Simulation summary

Compound	Space group	System	Method	Remark	Result	expt.
RuMo3N4	P-6m2	-	PBEsol	-	atomic volume 9.9 Å3/atom	-
CaZn2O3	I4/mmm, tetragonal	-	AM05	doubtful	harmonic mean of the directional hole effective masses 0.959 m_e	-
GaAl2P2Sb	P3m1, trigonal	-	LDA	-	C33 152.3 GPa; C44 37.42 GPa; VRH Poisson's ratio 0.258; H_V (empirical estimate) 6.590 GPa; polycrystalline longitudinal sound velocity 5.939 km/s; shear sound speed (polycrystalline) 3.393 km/s	-
sulvanite-type copper vanadium selenide	-	-	PBEsol	-	effective mass of electrons 1.46 m_e	-
B2NP	P3m1, trigonal	+2.4% strain along [1-100], no Poisson relaxation	PET-OMAD-S (machine-learned potential)	-	ΔE vs. the undeformed cell 5.669 meV atom⁻¹; uniaxial stress σ (positive in tension) 8.171 GPa	-
body-centered cubic tin	-	-	PBEsol	-	density of states N(E) averaged over approximately E_F ± 0.2 eV 0.572 states/eV per atom; ⟨v_F⟩ 14.94 10⁵ m/s; unscreened plasma energy averaged over polarisation directions 11.64 eV; directionally averaged resistivity–mean free path product 5.677 10⁻¹⁶ Ω m²; energy relative to the β-Sn phase 33.89 meV atom⁻¹	-
calcium cyanamide	R-3m, rhombohedral	+1.5% biaxial strain parallel to (0001), zero out-of-plane strain	PET-MAD-S 1.6 (machine-learned potential)	-	ΔE vs. the undeformed cell 2.466 meV atom⁻¹; average in-plane stress (tensile positive) 1.714 GPa	-
CaAlSiH	P3m1, trigonal	-1% (0001) biaxial strain	GLLB-SC	-	calculated band gap 1.12 eV	-
Sn2Si	I41/amd, tetragonal	-	PET-OMAD-S (machine-learned potential)	-	incompressibility 65 GPa	-
rutile germanium dioxide	-	TiO2 (rutile) type input geometry	rigid-ion Morse (force field)	-	atomic volume 9.4 Å3/atom	volume = 9.21 Å³/atom (diffraction)
rhombohedral germanium telluride	-	-1% uniaxial deformation along [1-100]	r2SCAN	-	ΔE vs. the undeformed cell 0.601 meV atom⁻¹; uniaxial stress σ (positive in tension) -0.685 GPa	-
borane	Pm-3m, cubic	-	PBEsol	-	density ρ 1.048 g/cc; ⟨d_NN⟩ 1.399 angstrom; length of lattice vector a 2.799 angstrom; ⟨d⟩ from the B site to its 6 NNs 1.399 angstrom	BH3 (phase not stated): density = 0.577 g/cm³ (90 K)
hexagonal rhenium diboride	-	-1% uniaxial deformation along [0001]	PBEsol	-	bulk resistivity at room temperature 5.6 uOhm cm	-
Ti2RhCu	P4mm	-	PBEsol	-	atomic volume 14.2 Å3/atom	-
perovskite-type YRh3B	Pm-3m	-	PBEsol	-	VRH Poisson's ratio 0.294; polycrystalline longitudinal sound velocity 5.915 km/s; shear sound speed (polycrystalline) 3.197 km/s; Θ_D (elastic) 437.7 K	-
galena (PbS)	Fm-3m	+3% biaxial strain in the (001) plane, other dimensions held	r2SCAN	-	ΔE vs. the undeformed cell 20.53 meV atom⁻¹; average in-plane stress (tensile positive) 3.834 GPa	-